[DFT-PBEsol] intermetallic MoRh₂Al (space group P4/mmm, no. 123): DOS near E_F (about ±0.2 eV) = 0.382 states/eV per atom, ⟨v_F⟩ = 5.296 10⁵ m/s, shear modulus (VRH average) = 142.9 GPa, E_Hill = 360.6 GPa, C11 = 478.3 GPa, C12 = 101.8 GPa
[LC-ωPBE] Cu₂GaBS₄ (space group I-4, no. 82): C33 = 165.0 GPa, C44 = 72.13 GPa, isotropic Poisson ratio (VRH) = 0.288, speed of sound (longitudinal, polycrystalline) = 6.488 km s⁻¹, isotropic aggregate V_S = 3.539 km s⁻¹, Debye temperature from elastic constants = 467.1 K
[DFT (LDA)] intermetallic MgZr₄Ag (space group P4/mmm, no. 123): DOS near E_F (about ±0.2 eV) = 0.906 states/eV per atom
[DFT-r2SCAN] intermetallic Rh₁₀SnPb (space group C2/m, no. 12), +1% uniaxial strain along [100]: lattice constant a = 7.863 Å, b-axis length = 7.802 Å, unit-cell parameter c = 6.155 Å, calculated density = 12.57 g/cm³, ⟨d_NN⟩ = 2.698 Å, distance from rhodium to the closest atom in its first coordination shell = 2.656 Å
[optB88-vdW] HfNi3 (space group Pm-3m): ⟨v_F⟩ = 1.265 10⁵ m/s, shear modulus (VRH average) = 73.88 GPa, E_Hill = 195.3 GPa, C11 = 263.3 GPa, C12 = 142.7 GPa, C44 = 84.66 GPa
[DFT-r2SCAN] V3Fe (space group Pm-3n), -0.75% biaxial strain in the (001) plane: lowest optical phonon frequency at Γ (imaginary shown as negative) = 185.4 1/cm
[DFT-PBEsol] Si₂N₂O (space group Cmc2₁, no. 36), -1.6% biaxial strain in the (100) plane (remark: without LO-TO splitting): highest-frequency Γ mode without LO–TO splitting = 1047 1/cm
[DD-r2SCANH] Ga₃AlPAs₃ (space group Pmm2, no. 25), +1.5% uniaxial strain along [010], other dimensions held: theoretical VBM–CBM gap = 1.75 eV
[r2SCAN+rVV10] hafnium sulfide (Hf₃S) (space group R-3c, no. 167) (remark: doubtful: it includes the strain energy of another functional's geometry): formation energy = -0.73 eV atom⁻¹
[DFT-r2SCAN] Zn₄SSeTe₂ (space group Amm2, no. 38): lowest optical phonon frequency at Γ (imaginary shown as negative) = 46.38 1/cm
[DFT-PBEsol] chromium tin germanide (CrSnGe) (space group I4mm, no. 107) (remark: doubtful: it relaxed to a cell whose proportions differ from the given one's by over 8%): DOS near E_F (about ±0.4 eV) = 0.541 states/eV per atom, max. Γ phonon freq. (computed cell) = 272.5 1/cm, enthalpy of mixing ΔH_mix from the I4/mmm end members CrSn₂ and CrGe₂ = 13.57 meV/atom
[rSCAN] Hf₄AlC₂As (space group P-6m2, no. 187): DOS near E_F (about ±0.2 eV) = 0.394 states/eV per atom
[r2SCAN+D4] wurtzite BN: average volume per atom = 5.9 Å³ per atom [experiment: BN (F-43m): volume 5.91 Å³/atom (diffraction)]
[SCAN] intermetallic WPtAgAl (space group F-43m, no. 216) (remark: doubtful: it includes the strain energy of another functional's geometry): formation energy = 0.23 eV atom⁻¹
[PET-OMat-S (machine-learned potential)] strontium lead copper phosphide (SrPbCu₂P₂) (space group P-3m1, no. 164): shear modulus (VRH average) = 38.35 GPa, E_Hill = 96.95 GPa, C11 = 137.3 GPa, C12 = 42.93 GPa, C13 = 43.36 GPa, C33 = 92.71 GPa
[DFT-PBEsol] tantalum phosphide (TaP) (space group I4₁md, no. 109), +1.6% biaxial strain in the (001) plane: strain energy = 9.947 meV/atom, average in-plane stress (tensile positive) = 6.411 GPa
[DFT-PBEsol] hafnium titanium tungsten nitride (HfTiWN₃) (space group I4mm, no. 107) (remark: without LO-TO splitting): highest-frequency Γ mode without LO–TO splitting = 651 1/cm
[HSE06+D3(BJ)] vanadium hafnium sulfide (VHfS₄) (space group P-6m2, no. 187), on the lattice of WHfS4: net magnetic moment μ = 0.17 Bohr magnetons per atom
[DFT-PBEsol] Zn3Al5 (space group R-3m): theoretical VBM–CBM gap = 0.00 eV
[DFT-PBEsol] titanium molybdenum carbide (Ti₂Mo₂C₃) (space group C2/m, no. 12), +2.25% biaxial strain in the (001) plane: theoretical VBM–CBM gap = 0.00 eV
[rVV10] Zr₃S₂Se₄ (space group R3, no. 146), -2% uniaxial strain along [0001]: lowest optical phonon frequency at Γ (imaginary shown as negative) = 61.25 1/cm
[DFT-r2SCAN] wurtzite-stannite Cu₂CdSiSe₄, +6.75% shear strain between [100] and [001]: theoretical lowest direct bandgap = 0.741 eV
[DFT-r2SCAN] intermetallic CaCdGa₃ (space group I-4m2, no. 119) (remark: doubtful): lowest optical phonon frequency at Γ (imaginary shown as negative) = 59.30 1/cm
[DFT-r2SCAN] tantalum nitride (Ta₃N) (space group P-6m2, no. 187): average volume per atom = 14.7 Å³ per atom